DFT results

- CuSbF₆ (space group Fm3̄m), Cu_Sb⁰, 32-atom host supercell: DFT-PBEsol average DOS within approximately ±0.4 eV of the Fermi level 0.332 states/eV per atom, spin polarization near the Fermi level -31.93 %, net spin magnetic moment per cell 1.092 Bohr magnetons, maximum site-projected spin moment 0.498 Bohr magnetons
- RuRh₂NiAl₄ (space group Amm2), Ni_Rh⁰ (site 1 of 2), 32-atom host supercell: DFT-r2SCAN average DOS within approximately ±0.4 eV of the Fermi level 0.337 states/eV per atom
- NbW₃Se₄Te₄ (space group P3m1), Bi_W (site 2 of 3), sublattice concentration 1/9: OFR2 average DOS within approximately ±0.4 eV of the Fermi level 0.382 states/eV per atom
- Sc6ZnAl5 (space group Cmmm): DFT-r2SCAN average DOS within approximately ±0.4 eV of the Fermi level 0.461 states/eV per atom
- D019 Ni₃Al: HSE12 average DOS within approximately ±0.4 eV of the Fermi level 0.298 states/eV per atom, spin polarization near the Fermi level -20.29 %, maximum site-projected spin moment 0.643 Bohr magnetons; vs experimental value: Ni3Al (cubic Cu3Au type (L1_2), Pm-3m): ordered moment 0.075 μB (for Ni, magnetisation)
- LaPtAs (space group P6̄m2), Hf_La, sublattice concentration 1/12: MS-PBEl average DOS within approximately ±0.4 eV of the Fermi level 0.406 states/eV per atom
- MgLa₁₂In₃ (space group P4/mmm), Hf_La (site 2 of 5), 4.17% Hf doping: DFT-PBEsol (remark: doubtful: a reported test of magnetic order or of stability may not show what is said of it) average DOS within approximately ±0.4 eV of the Fermi level 1.226 states/eV per atom
- Nb₂Cu₃Si (space group P6₃/mmc), Ta_Nb, sublattice concentration 1/12: DFT-HSE06 average DOS within approximately ±0.4 eV of the Fermi level 0.621 states/eV per atom